DFT results

* Se3 Sr1 [P-42_1m]: PBEsol calculated bandgap 1.02 eV
* Eu1 Ge1 Pt1(001) [P2_13], 12.9 Å film: r2SCAN calculated bandgap 0.00 eV [experiment: bulk Eu1 Ge1 Pt1 (P213): band gap = 0 eV (metallic, no gap)]
* Hf1 Si2 Ta2 Zr1(100) [I4mm], 5.7 Å film: BEEF-vdW calculated bandgap 0.00 eV
* Cd1 Se3 Zn2(11-20) [P3m1], 8.2 Å film: PBE0@PBE calculated bandgap 3.28 eV
* Mn1 Rh1 Te1 [F-43m]: HSE06 calculated bandgap 0.00 eV
* Nb1 Si1 Ti1(10-10) [P-62m], 11.7 Å film: HISS+SOC calculated bandgap 0.00 eV
* Ag1 In5 La6(100) [Cmmm], 8.2 Å film: vdW-DF calculated bandgap 0.00 eV
* F7 In3 Se1 [P3m1]: r²SCAN+D3(BJ) calculated bandgap 2.98 eV
* As1 Ba3(11-20) [R-3m], 6.9 Å film: HSE06 calculated bandgap 0.00 eV
* CaLa4Y [P4/mmm], (110) surface, 10.4 Å film: HSEsol calculated bandgap 0.00 eV
* Ge1 O1 Sr3 [Pnma]: HISS+SOC calculated bandgap 0.89 eV
* Al1 Sb1 Ti4(110) [C2/m], 6.8 Å film: HSE06 calculated bandgap 0.00 eV